Computed values

At the PET-OMat-S (machine-learned potential) level, rhombohedral intermetallic LaPdCuZn (space group #160) (biaxially strained by -1.5% in the (0001) plane) shows an E(ε) − E(0) of 3.887 meV atom⁻¹ and a mean in-plane stress σ∥ (positive = tensile) of -2.100 GPa. According to GGA-PBEsol, trigonal B₄P₂NSb (space group #156) has a computed E_gap of 0.00 eV. According to OFR2, trigonal Ta₂Pt₂Se₅Te₃ (space group #156) has a density of states N(E) averaged over approximately EF ± 0.4 eV of 0.459 states/eV per atom. As measured, CaSnO3 (R-3) has a band gap of 4.4 eV (powder, optical absorption). At the GLLB-SC level, rhombohedral calcium tin oxide (CaSnO₃) (space group #148) shows a computed E_gap of 5.94 eV. At the SevenNet-l3i5 (machine-learned potential) level, tetragonal intermetallic TiNb₅Ir₂ (space group #115) shows an elastic stiffness constant C44 of 37.61 GPa, a ν (Hill average) of 0.417, a polycrystalline longitudinal elastic wave velocity vl of 4.970 km/s, a S-wave velocity of the polycrystalline material of 1.872 km/s and a Debye characteristic temperature from elastic data of 245.1 K. According to LDA, orthorhombic CsNaMgCdBi₂ (space group #25) has a formation energy from the elements of -0.42 eV atom⁻¹. According to GGA-PBEsol, orthorhombic tungsten manganese aluminum boride (WMn₂AlB₄) (space group #47) has an a-axis length of 2.976 Å, a b-axis lattice constant of 3.015 Å, a c lattice constant of 8.073 Å, a crystal density of 8.344 g/cm^3 and a nearest-neighbor distance averaged over all atoms of 1.962 Å. At the r²SCAN level, rhombohedral CsRbBr₂F₄ (space group #166) shows a formation energy from the elements of -1.94 eV atom⁻¹. According to HSE, WFeIr2 (space group P4/mmm) has a volume per atom of 13.4 Å3/atom. According to GGA-PBEsol, cubic scandium aluminum oxide (Sc₃AlO) (space group #221) has a computed E_gap of 0.00 eV. In experiments on Ar (solid, Fm-3m) at ambient pressure, the electron mass is 0.45 m_e (from Wannier series of CH3I impurity, impurity exciton spectra). According to LDA, fcc Ar (space group #225) (at a pressure of 6 GPa) has a CBM effective mass of 0.43 m₀. As measured, unstrained Nd2Zr2O7 (cubic pyrochlore, Fd-3m) has an ordered moment of 1.26 μB (for Nd, 0.1 K, neutron diffraction). According to GGA-PBEsol, monoclinic neodymium zirconium oxide (Nd₂Zr₂O₇) (space group #12) (lattice parameters set to Gd₂Zr₂O₇ values) has a largest local spin magnetic moment μ_spin of 2.809 μ_B. At the MACE-MPA-0 (machine-learned potential) level, Hf2CoN2 (space group I4/mmm) (remark: without LO-TO splitting) shows a maximum zone-center phonon frequency (no LO-TO splitting) of 458 cm⁻¹. At the GGA-PBEsol level, orthorhombic intermetallic Cr₂Pd₃Pt₃ (space group #69) (remark: not the ground state) shows a volume per atom of 14.3 Å3/atom. According to PET-OMat-S (machine-learned potential), tetragonal Ni₉GeSb₂ (space group #123) (-3% axial strain along [001] at fixed cross-section) has an E(ε) − E(0) of 9.070 meV atom⁻¹ and a uniaxial stress (+ tensile, − compressive) of -8.066 GPa. At the SevenNet-l3i5 (machine-learned potential) level, Cd4SnTe5 (space group R-3m) shows a bulk elastic modulus of 46 GPa. According to HSE, tetragonal barium zirconium nitride (BaZrN₂) (space group #122) has a CBM effective mass of 0.39 m₀. According to LDA, monoclinic C₈H₁₂ (space group #15) (remark: doubtful) has a CBM effective mass of 2.84 m₀. At the rMS-RPBEl level, orthorhombic Al₃B₄P₅As₂ (space group #44) (biaxially strained by +0.75% in the (010) plane) shows a volume per atom of 16.2 Å3/atom. At the HISS level, orthorhombic hafnium zirconium vanadium nitride (Hf₂ZrVN₄) (space group #47) shows a net magnetic moment μ of 0.28 μ_B/atom. As measured, SiO2 (P42/mnm) has a refractive index of 1.799 (stishovite, at 589 nm, single value). As measured, SiO2 (α-quartz, P3121) has an exciton binding energy of 0.6 eV (single crystal, approximate, absorption edge minus first exciton peak). At the HSE06+BSE level, stishovite (SiO₂) shows a binding energy of the lowest Q = 0 exciton of 0.551 eV and a refractive index at 589 nm including excitonic effects of 1.792. According to vdW-DF-cx, Zr4LiC2Bi (space group P-6m2) has a density of states N(E) averaged over approximately EF ± 0.2 eV of 0.583 states/eV per atom. At the rev-vdW-DF2 level, trigonal Ti₃S₄SeTe (space group #156) (at a pressure of 8 GPa) shows a volume per atom of 17.8 Å3/atom. According to rVV10, monoclinic C₆F₄I₂ (space group #14) ((001) plane strained biaxially by +2%, remaining dimensions unchanged) has a CBM effective mass of 0.64 m₀.